Calculated properties

GaAs, ε_biax = +2% in the (001) plane
functional: SevenNet-0 (machine-learned potential)
V/N: 24.2 Å^3/atom
measured: unstrained GaAs (F-43m): volume = 22.59 Å³/atom (diffraction)

MgSnSeTe in P-6m2
functional: r2SCAN+rVV10
V/N: 35.4 Å^3/atom

TiCo2Al in P4/mmm
functional: r2SCAN
V/N: 12.3 Å^3/atom

Au5CuSn6 in P-3m1
functional: PBEsol
V/N: 21.8 Å^3/atom

Pb2AlNbO6 in Pmm2, +0.75% biaxial strain in the (001) plane
functional: PET-MAD-S 1.6 (machine-learned potential)
V/N: 12.4 Å^3/atom

AgInSn2 in P-6m2
functional: LDA
V/N: 24.7 Å^3/atom

Ge3Si2C in P3m1, ε_biax = -1% in the (11-20) plane
functional: GFN1-xTB (tight binding)
V/N: 19.8 Å^3/atom

SiO2 in P6222, +1.6% biaxial strain in the (10-10) plane
functional: Tersoff (force field)
V/N: 14.5 Å^3/atom
measured: unstrained SiO2 (P6222): volume = 13.23 Å³/atom (diffraction)